GW (G0W0@PBE) run on ordered CuZn0.5Cd0.5GaS3 (P1) finished: calculated minimum direct energy gap = 1.034 eV
rVV10 run on C5H9NSe3S (P1) finished: calculated minimum direct energy gap = 1.576 eV
DFT-r2SCAN run on zinc-blende magnesium telluride, -1.5% [111] uniaxial strain finished: calculated minimum direct energy gap = 3.046 eV; vs measured: unstrained MgTe (F-43m): band gap = 3.6 eV
mBJ run on ordered In1.5Al0.5O3 (R3), under an applied pressure of 9 GPa finished: calculated minimum direct energy gap = 4.014 eV
DFT-HSE06 run on Pb3Ti2O5F4 (I4/mmm), under an applied pressure of 8 GPa finished: calculated minimum direct energy gap = 3.128 eV
DSH run on K2AgAuO2 (C2/m) finished: calculated minimum direct energy gap = 4.057 eV
rev-vdW-DF2 run on Ga2IBr (C2/m), -2.4% biaxial strain in the (001) plane finished: calculated minimum direct energy gap = 0.568 eV
DFT-PBEsol run on cadmium tin phosphide chalcopyrite, [110]–[001] shear strain: +5.4% finished: calculated minimum direct energy gap = 0.203 eV; vs measured: unstrained CdSnP2 (chalcopyrite, I-42d): band gap = 1.17 eV
DFT-HSE06 run on orthorhombic barium indate, +2% [010] uniaxial strain finished: calculated minimum direct energy gap = 2.204 eV; vs measured: Ba2In2O5 (Ima2): optical gap = 2.94 eV (at an unstated temperature, by diffuse reflectance spectroscopy, on a polycrystal)
r2SCAN50 run on ordered Cd0.5Mg0.375Zn0.125S0.25Te0.75 (Cm), [010]–[100] shear strain: +4.5% finished: calculated minimum direct energy gap = 3.935 eV
GLLB-SC run on PbZn3SSe3 (Pmm2), under uniaxial strain of +1.5% in the [010] direction, other dimensions fixed finished: calculated minimum direct energy gap = 2.277 eV
DFT-HSE06 run on bismuth tungstate (Aea2) finished: calculated minimum direct energy gap = 3.077 eV
CAM-B3LYP run on ordered Cd0.25Hg0.25Zn0.5S (Pm), in the CdHgZn2Se4 lattice finished: calculated minimum direct energy gap = 4.185 eV
HSE06+D3 run on HfSn2Se6 (R-3), -1% (0001) biaxial strain finished: calculated minimum direct energy gap = 1.330 eV, strain energy = 2.243 meV atom⁻¹, average in-plane stress (tensile positive) = -1.302 GPa
HSE06+D3(BJ) run on Pd3Nb2S8 (P-3m1) finished: calculated minimum direct energy gap = 2.272 eV
DFT-r2SCAN run on ZnHfN2 (P3m1) finished: calculated minimum direct energy gap = 2.934 eV
B1WC run on BaYLiS3 (P21/m) finished: calculated minimum direct energy gap = 2.708 eV
TM run on Ba3Mg4Zn2Sb6 (P31m), under uniaxial strain of -2.4% in the [11-20] direction, other dimensions fixed finished: calculated minimum direct energy gap = 0.789 eV
DFT-r2SCAN run on ordered SnS0.2Se0.6Te0.2 (I4mm) finished: calculated minimum direct energy gap = 0.234 eV
DFT-HSE06 run on LaY2O4I (P4/mmm), on the lattice of LaBi2O4I finished: calculated minimum direct energy gap = 3.496 eV
DFT-PBEsol run on Pb2OPo (P4/nmm) finished: calculated minimum direct energy gap = 0.671 eV
DFT (LDA) run on SnCdZnSe3 (Imm2) finished: calculated minimum direct energy gap = 0.674 eV
evGW0@PBEsol run on Ge2H12B2N2 (P21/c) finished: calculated minimum direct energy gap = 6.440 eV
DFT-HSE06 run on In2CS (I-42d), +3% [110] uniaxial strain finished: calculated minimum direct energy gap = 1.429 eV, median energy of optical excitations = 5.837 eV, strain energy = 5.836 meV atom⁻¹, uniaxial stress (+ tensile, − compressive) = 2.993 GPa